Computed values

1. tetragonal CaCrMnC2 in I-4m2: r2SCAN meta-GGA volume per atom 13 Å³/atom
2. La4Cd2TlIn in R-3m: r2SCAN meta-GGA volume per atom 31 Å³/atom
3. hexagonal Zr3Pt2AuAl3 in P-62m: r2SCAN meta-GGA volume per atom 18 Å³/atom
4. orthorhombic Y3As2S in Immm: r2SCAN meta-GGA volume per atom 24 Å³/atom
5. BaTa2O6 in C2/m: r2SCAN meta-GGA volume per atom 16 Å³/atom
6. cubic TbAg2In in Fm-3m: r2SCAN meta-GGA volume per atom 21 Å³/atom; vs observed: volume 20.84 Å³/atom (diffraction)
7. monoclinic Ca2PtInO6 in P2_1/c: r2SCAN meta-GGA volume per atom 12 Å³/atom
8. C8H8N4O2S in Cc: r²SCAN+rVV10 volume per atom 10 Å³/atom; vs observed: volume 11.03 Å³/atom (293 K, diffraction)
9. CuSeO3 in P21/c: r²SCAN+U volume per atom 13 Å³/atom; vs observed: volume 13.36 Å³/atom (diffraction)
10. monoclinic C12H16Cl4CuN2 in C2/c: r²SCAN+rVV10 volume per atom 11 Å³/atom
11. monoclinic Li4MnW3O12 in P2: r²SCAN+U volume per atom 11 Å³/atom
12. monoclinic Ca8PdCu2 in Cm: r2SCAN meta-GGA volume per atom 32 Å³/atom
13. monoclinic La4RhPS2 in P2/m: r²SCAN+rVV10 volume per atom 26 Å³/atom
14. tetragonal Y5Mg4Ag in P4/mmm: r2SCAN meta-GGA volume per atom 27 Å³/atom
15. rhombohedral NiReF6 in R-3: r²SCAN+U volume per atom 13 Å³/atom
16. C6H9ClN4O5 in P-1: r²SCAN+rVV10 volume per atom 9 Å³/atom; vs observed: volume 10.11 Å³/atom (223 K, diffraction)
17. tetragonal Sr2Pt4Ge3Bi in P-4m2: r2SCAN meta-GGA volume per atom 21 Å³/atom
18. tetragonal TiV2Ni in P4mm: r2SCAN meta-GGA volume per atom 13 Å³/atom
19. trigonal Pt6CuZn10 in P-31m: r2SCAN meta-GGA volume per atom 15 Å³/atom
20. HgFeCl2 in C2/m: r²SCAN+U+rVV10 volume per atom 25 Å³/atom
21. monoclinic ScPd2Al2 in C2/m: r2SCAN meta-GGA volume per atom 17 Å³/atom
22. monoclinic TlHgO(PO4) in C2/c: r2SCAN meta-GGA volume per atom 14 Å³/atom
23. tetragonal La2Co3NiSi4 in P-4m2: r2SCAN meta-GGA volume per atom 16 Å³/atom
24. Cs4Ce3AgS8 in R-3m: r²SCAN+rVV10 volume per atom 30 Å³/atom